Calculated properties

K4ZnAs2 (R-3m) was studied in PBE+D3, where its calculated band gap equals 0.8 eV.
antifluorite Na2S (-3% (110) biaxial strain) was studied in MACE-MPA-0 (machine-learned potential), where its atomic volume equals 23 Å³/atom. Experimentally, unstrained Na2S (Fm-3m) has a volume of 23.39 Å³/atom (diffraction).
Within r2SCAN meta-GGA, ordered Cd0.5Zn0.5Se (R3m) is found to have an atomic volume of 26 Å³/atom.
Within DFT (PBE), NaCl is found to have a G_H of 14.26 GPa, a VRH-averaged elastic modulus E of 35.64 GPa, a C11 of 47.60 GPa, a C12 of 11.82 GPa and a C44 of 12.25 GPa. As measured, it has a shear modulus of 14.6 GPa, a Young's modulus of 38 GPa (cubic, polycrystal, 293 K), a C11 of 49 GPa (NaCl structure, 298 K, adiabatic), a C12 of 12.6 GPa (NaCl structure, 298 K, adiabatic) and a C44 of 12.6 GPa (rocksalt, single crystal, adiabatic).